Formula & Symmetry & Case & measured & Functional & Remark & Highest zone-center phonon frequency [cm⁻¹] \\
\hline
cubic tricopper nitride & Pm-3m, #221 & -3.6% uniaxial strain along [001], other dimensions held & Cu3N (cubic anti-ReO3, Pm-3m): highest zone-centre phonon 629.1 cm⁻¹ (film, FTIR reflectivity and transmissivity) & PET-MAD-S 1.6 (machine-learned potential) & without LO-TO splitting & 834 \\
orthorhombic iridium platinum silicide (IrPtSi$_2$) & Pmn2$_1$, #31 & - & - & PET-OMat-S (machine-learned potential) & without LO-TO splitting & 445 \\
zinc-blende cadmium(II) selenide & F-43m, #216 & at 8 GPa & CdSe (zincblende, F-43m) at ambient pressure: zone-centre TO phonon 169 cm⁻¹ (300 K) & DFT-PBE & without LO-TO splitting & 195 \\
tetragonal CdAl$_7$ intermetallic & P4/mmm, #123 & - & - & PET-OMat-S (machine-learned potential) & without LO-TO splitting & 289 \\